Simulation summary

Formula & Space group & System & Method & Remark & Result & expt. \\
\hline
Zr4GaN2S & P-6m2 & - & DFT (r2SCAN) & - & atomic volume 15.5 Å³/atom & - \\
Cu2Mg3Se5 & No. 166 & - & SOGGA & - & atomic volume 18.4 Å³/atom & - \\
WTi2Si2 & No. 127 & - & MS-PBEl & - & atomic volume 14.7 Å³/atom & - \\
Sb3AlN3P & No. 156 & - & hybrid DFT (HSE06) & - & frequency of the lowest Γ-point optical mode (negative values denote imaginary frequencies) 44.40 1/cm & - \\
RuCu2Al2 & Cm & - & hybrid DFT (HSE06) & - & average DOS within approximately ±0.2 eV of the Fermi level 0.198 states/eV per atom & - \\
Ca3AlO & Pm-3m & +0.5% uniaxial strain along [110] & HSE03 & - & average DOS within approximately ±0.2 eV of the Fermi level 0.543 states/eV per atom & - \\
Sc2AsPS8 & No. 1 & - & DD-PBE0 & - & calculated bandgap 2.57 eV & - \\
Rh2YGeAs & No. 107 & - & DFT (r2SCAN) & - & crystal density 8.467 g/cm^3; mean distance to the closest neighbouring atom 2.581 Å; lattice parameter a 4.098 Å; lattice parameter c 10.33 Å; mean bond length between the Rh site and its 4 nearest neighbours 2.453 Å & - \\
Hf3Si3N8 & No. 166 & - & DFT (PBEsol) & - & calculated bandgap 1.30 eV & - \\
Bi2Mg4O & No. 139 & - & hybrid DFT (HSE06) & - & formation energy per atom -0.93 eV per atom & - \\
Cu4Hg & No. 87 & uniaxially strained by -2% along [110] & r2SCAN+SOC & - & calculated bandgap 0.00 eV & - \\
LiNbO3-type TiZnO3 & No. 161 & uniaxially strained by -1.5% along [0001] & r2SCAN+D3(BJ)-ATM & - & elastic strain energy 1.546 meV per atom; stress along the uniaxial loading direction (positive for tension) -3.241 GPa & - \\
CdAlNO & Pmc21 & on the lattice of ZnAlNO & DFT (PBEsol) & - & static relative permittivity 8.2 & - \\
PbZnAg2S2Te2 & No. 42 & - & DFT (r2SCAN) & - & average DOS within approximately ±0.2 eV of the Fermi level 0.286 states/eV per atom & - \\
HgCdSe2 & No. 8 & (001) in-plane biaxial strain of -1.5% & DFT (r2SCAN) & - & frequency of the lowest Γ-point optical mode (negative values denote imaginary frequencies) 17.38 1/cm & - \\
GaIn3Ca2Te8 & No. 6 & (010) in-plane biaxial strain of +1.2% & optPBE-vdW & - & elastic strain energy 1.747 meV per atom; average in-plane stress (tensile positive) 0.675 GPa & - \\
GaCuRhCa2 & No. 44 & at 0.5 GPa & DFT (PBEsol) & - & average DOS within approximately ±0.2 eV of the Fermi level 0.509 states/eV per atom & - \\
full-Heusler GaMnCo2 & - & under uniaxial strain of +4.5% in the [111] direction, other dimensions fixed & hybrid DFT (HSE06) & doubtful; without LO-TO splitting & highest phonon wavenumber at q = 0 (without LO–TO splitting) 246 1/cm & GaMnCo2 (Fm-3m): highest zone-centre phonon = 260 cm⁻¹ (film, room-temperature infrared reflectance and transmittance) \\
Hg2SnSiBi4 & No. 82 & - & hybrid DFT (HSE06) & - & formation energy per atom 0.16 eV per atom & - \\
Nb8TiHf & No. 65 & - & DFT (PBEsol) & - & atomic volume 17.7 Å³/atom & - \\
Al2B6N5P3 & No. 156 & (0001) in-plane biaxial strain of -1.5% & hybrid DFT (HSE06) & - & calculated Eg (direct) 1.860 eV & - \\
Cd2HgZn3S6 & P3m1 & -1% biaxial strain in the (10-10) plane & DFT (r2SCAN) & without LO-TO splitting & highest phonon wavenumber at q = 0 (without LO–TO splitting) 344 1/cm & - \\
OsCsF6 & No. 166 & - & LDA+U & - & net magnetization 0.38 Bohr magnetons per atom & - \\
InCu2Ta & No. 225 & - & hybrid DFT (HSE06) & - & calculated bandgap 0.00 eV & - \\